According to DFT-LDA, wurtzite CdS [P6_3mc, hexagonal] has a harmonic average of the effective mass of holes over crystal directions of 0.290 m₀. As measured, CdS (P63mc) has a hole mass of 0.8 m_e (300 K). According to DFT-LDA, β-NaN3 (remark: without LO-TO splitting) has a top zone-centre optical mode of 2199 cm⁻¹. At the DFT (PBE) level, KO3Cl phase II [R3m] shows a mean atomic volume of 18.0 Å³ per atom. When KO3Cl (P21/m) is measured, the volume is 17.05 Å³/atom (diffraction). At the DFT (PBEsol) level, hexagonal close-packed Zn (12 GPa) shows a length of lattice vector a of 2.526 Å, a lattice parameter c of 4.653 Å, a density of 8.447 g/cm3, a mean nearest-neighbour distance of 2.526 Å, a shortest Zn–neighbor distance in the first coordination shell of 2.526 Å and a first-shell Zn bond distance (max.) of 2.746 Å. Experiment gives Zn (P63/mmc) at ambient pressure a = 2.66, c = 4.93 Å and a density of 7130 kg/m³, or 7.13 g/cm³ (293 K).